First-principles data

Compound; Symmetry; Case; Theory; Remark; Theoretical lowest direct band-gap energy E_dir [eV]; observed
ordered Ge0.75Si0.25; P3m1, trigonal; +2% biaxial strain in the (0001) plane; DFT-HSE06; -; 0.265; -
CdTe; P42/mnm; -; MVS; -; 2.431; CdTe (zinc blende, F-43m): band gap 1.5 eV
ZnCd2MgSe4; P-42m, tetragonal; -; GLLB-SC; -; 2.291; -
HgAg2Br2I2; P1, triclinic; -0.75% biaxial strain in the (010) plane; DFT-HSE06; -; 2.281; -
CdNaKTe2; I-4m2, tetragonal; on the lattice of KNaHgTe2; evGW0@r2SCAN; -; 2.090; -
KNaLiP; R3m; -; PBEsol+D3(BJ); doubtful: the gap is so narrow that the bands may be crossed or inverted; 0.151; -
BN (boron nitride); P-6m2, hexagonal; +1.5% uniaxial strain along [0001], other dimensions held; DFT-HSE06; -; 5.858; BN (hexagonal (layered), P63/mmc): smallest direct gap 6.42 eV (film, 300 K, photocurrent excitation spectroscopy)
Pb2Tl2S3; C2/m, monoclinic; +2% biaxial strain in the (001) plane, other dimensions held; DFT-HSE06; -; 1.356; -
ordered ZnSe0.125Te0.875; P-4m2, tetragonal; -; HSE12; -; 2.430; -
Ge2C; I-4m2, tetragonal; -; DFT-HSE06; doubtful; 0.439; -
B6C; R-3m, rhombohedral; -; HISS; doubtful; 0.563; -
HfCaSi2O7; C2, monoclinic; -; TASK; -; 7.142; -